Calculated properties

hybrid DFT (HSE06) predicts that LaRbS2 (R-3m) (remark: doubtful) has a calculated band gap of 3.5 eV. Experimentally, LaRbS2 (R-3m) has a band gap of 3.84 eV (doped, band edge in photoluminescence excitation).
DFT (LDA) gives InBr (indium(I) bromide) (Fm-3m) a calculated band gap of 0.5 eV. Measurements on InBr (Cmcm) find a band gap of 2.13 eV (single crystal, 2 K, wavelength-modulated absorption).
DFT (PBEsol) gives HfNNb2 (P4/nmm) a calculated band gap of 0.0 eV.
HSE06+D3(BJ) predicts that SnTeSe (P3m1) (3 + 3 superlattice) has a calculated band gap of 0.0 eV.
MN12-SX gives Cu6Mg4PdPt (R-3m) (periodic 1/1 multilayer) a calculated band gap of 0.0 eV.
hybrid DFT (HSE06) gives Hf6FeSe2 (P-62m) a calculated band gap of 0.0 eV.
MGGAC gives Eu2GeSi3Zn4 (Amm2) a calculated band gap of 0.0 eV.
HSE06+D3(BJ) predicts that a two-dimensional crystal of HgSe2Sn (bilayer, parallel stacking, Se above a hollow site) has a calculated band gap of 0.2 eV.
hybrid DFT (HSE06) predicts that AuMgPtTa (P4/mmm) (periodic 2/2 multilayer) has a calculated band gap of 0.0 eV.
hybrid DFT (HSE06) predicts that Hf4SnZn (P4/mmm) (periodic 1/1 multilayer) has a calculated band gap of 0.0 eV.
rSCAN gives AlGa2InO4 (R-3m) (periodic 1/1 multilayer) a calculated band gap of 0.0 eV.
hybrid DFT (HSE06) predicts that As2Mg2Zn (P3m1) has a calculated band gap of 1.0 eV.